First-principles data

With HSE06 hybrid DFT, we obtain for In4Al4N5P3 (Pm) (remark: doubtful: the step to a band edge, which was taken from another method's bands, may not hold here) a calculated band gap of 0.00 eV. With DFT (PBE), we obtain for CdSiN2 (P3m1) (on the lattice of ZnSiN2) a mean distance to the nearest neighbour of 1.772 Å and a mean distance from the Cd site to its 4 nearest neighbours of 2.074 Å. Experimentally, NiAl (Pm-3m) has a shear modulus of 70 GPa (single crystal, aggregate average of measured single-crystal constants), a Young's modulus of 183.1 GPa (ultrasonic pulse-echo), a C11 of 211.5 GPa (B2), a C12 of 143.2 GPa (single crystal), a C44 of 116 GPa and a Poisson's ratio of 0.31 (CsCl type (B2)). With PET-OMAD-S (machine-learned potential), we obtain for beta-nickel monoaluminide a shear modulus (Hill average) of 61.54 GPa, a Young's modulus (Hill average) of 163.1 GPa, an elastic constant C11 of 187.7 GPa, an elastic constant C12 of 139.6 GPa, an elastic constant C44 of 113.2 GPa and a Poisson's ratio (Hill average) of 0.325. Calculations on NaCuSc2Te4 (P4/mmm) with DFT (PBE) (remark: without LO-TO splitting) yield a highest zone-center phonon frequency of 239 cm-1. With PET-MAD-S 1.6 (machine-learned potential), we obtain for GeSi3O8 (C2) (+3% biaxial strain in the (001) plane) an energy relative to the unstrained cell of 4.430 meV/atom and a mean in-plane stress, positive in tension of 1.580 GPa. With MACE-MPA-0 (machine-learned potential), we obtain for WMo3Te8 (Pm) (remark: doubtful: it includes the strain energy of another functional's geometry) a formation energy of -0.24 eV/atom. Calculations on Pb3SnSe4 (P4/mmm) (+2.4% uniaxial strain along [110]) with DFT (PBEsol) (remark: doubtful: it includes the strain energy of another functional's geometry) yield an energy relative to the unstrained cell of 16.02 meV/atom. With r2SCAN meta-GGA, we obtain for an ultrathin sheet of GeSb2STe3 (remark: doubtful) an electron affinity of 4.05 eV.